Simulation summary

Calculations on InV6Si (Pm-3) with r2SCAN yield a highest spin moment in any atom-centred sphere of 0.93 μB.
Calculations on Zn2MnSbO6 (P21/m) with r2SCAN+U yield a highest spin moment in any atom-centred sphere of 3.37 μB and a min E(other magnetic orders) − min E(altermagnetic orders) of -9.5 meV per magnetic atom.
Calculations on Co3CaSi2 (Imma) with r2SCAN yield a highest spin moment in any atom-centred sphere of 0.94 μB and a min E(other magnetic orders) − min E(altermagnetic orders) of -78 meV per magnetic atom.
Calculations on Zn2Ti2Sc (C2/m) with r2SCAN yield a highest spin moment in any atom-centred sphere of 0.74 μB.
Calculations on Rh5Mn (Amm2) with r2SCAN yield a highest spin moment in any atom-centred sphere of 3.66 μB.
Calculations on Ni3Li3IO8 (R-3m) with r2SCAN+U yield a highest spin moment in any atom-centred sphere of 1.68 μB.
With r2SCAN+rVV10, we obtain for KCuPuSe2S (P21/m) a highest spin moment in any atom-centred sphere of 4.27 μB.
With r2SCAN, we obtain for Co6Nb7 mu phase a highest spin moment in any atom-centred sphere of 1.16 μB and a min E(other magnetic orders) − min E(altermagnetic orders) of -12 meV per magnetic atom.
With r2SCAN, we obtain for RuSiP3O11 (R-3c) a highest spin moment in any atom-centred sphere of 0.65 μB, an average spin splitting in the highest 1 eV of occupied states of 0.001 eV, a splitting between spin-up and spin-down bands averaged over the bottom 1 eV of empty states of 0.00 eV and a min E(other magnetic orders) − min E(altermagnetic orders) of 0.1 meV per magnetic atom. In the lab, it shows an ordered moment of 0.35 μB (trigonal honeycomb framework, for Ru, 0.08 K, neutron powder diffraction).
Calculations on IrPdSrO6 (P-31c) with r2SCAN yield a highest spin moment in any atom-centred sphere of 1.06 μB.
Calculations on InFe2La2 (Immm) with r2SCAN yield a highest spin moment in any atom-centred sphere of 2.81 μB.
Calculations on IrZn2CuO6 (P21/c) with r2SCAN+U yield a highest spin moment in any atom-centred sphere of 0.95 μB, an average spin splitting in the highest 1 eV of occupied states of 0.054 eV, a splitting between spin-up and spin-down bands averaged over the bottom 1 eV of empty states of 0.055 eV and a maximum current spin polarization of 36 %.
Calculations on Rb2Ce2ZrSe6 (C2/m) with r2SCAN+rVV10 yield a highest spin moment in any atom-centred sphere of 1.01 μB.
With r2SCAN+rVV10, we obtain for RuOCl2 (Immm) a highest spin moment in any atom-centred sphere of 0.56 μB.
With r2SCAN+U, we obtain for IrCoAgF6 (P-31c) a highest spin moment in any atom-centred sphere of 2.65 μB.
Calculations on NiMnAs (P-62m) with r2SCAN yield a highest spin moment in any atom-centred sphere of 3.79 μB.
With r2SCAN+U, we obtain for Zn3Fe2(SeO3)6 (P21/c) a highest spin moment in any atom-centred sphere of 3.97 μB, an average spin splitting in the highest 1 eV of occupied states of 0.014 eV, a splitting between spin-up and spin-down bands averaged over the bottom 1 eV of empty states of 0.004 eV and a min E(other magnetic orders) − min E(altermagnetic orders) of -0.1 meV per magnetic atom.
With r2SCAN, we obtain for IrPtSr2O6 (C2/m) a highest spin moment in any atom-centred sphere of 0.97 μB.
Calculations on Mn3CaO5 (P21/m) with r2SCAN+U yield a highest spin moment in any atom-centred sphere of 3.70 μB and a min E(other magnetic orders) − min E(altermagnetic orders) of -18 meV per magnetic atom.
With r2SCAN, we obtain for FeMnYB2 (I-4m2) a highest spin moment in any atom-centred sphere of 2.01 μB.
Calculations on CoGd4At5 (P-1) with r2SCAN+rVV10 yield a highest spin moment in any atom-centred sphere of 7.13 μB.
Calculations on Co6LaGe4 (P-6m2) with r2SCAN yield a highest spin moment in any atom-centred sphere of 1.30 μB.
With r2SCAN+U, we obtain for SrLaFe2O6 (P21/m) a highest spin moment in any atom-centred sphere of 3.74 μB and a min E(other magnetic orders) − min E(altermagnetic orders) of -20 meV per magnetic atom.
With r2SCAN, we obtain for Cr2Ca6N6H (R-3) a highest spin moment in any atom-centred sphere of 1.04 μB.